First-principles data

* B1 Ca1 Ir1 N1 [P4/nmm]: r2SCAN bulk modulus 167 GPa
* H2 Yb1 [Fm3̄m]: r2SCAN bulk modulus 57 GPa; vs experimental value: H2 Yb1 (Pnma): bulk modulus = 40.2 GPa (powder, compression in methanol-ethanol)
* Li2 N5 Ta3 [C2/m]: r2SCAN bulk modulus 250 GPa
* Ag4 Ti1 [I4/m]: r2SCAN bulk modulus 111 GPa
* Al16 Ir7 Zr6 [Fm3̄m]: r2SCAN bulk modulus 170 GPa
* Ca2 Ga1 Zn5 [Cmcm]: r2SCAN bulk modulus 59 GPa
* Fe1 Te1 [Cmme]: r²SCAN+rVV10 bulk modulus 24 GPa
* P2 Pb3 S8 [P2₁3]: r²SCAN+rVV10 bulk modulus 25 GPa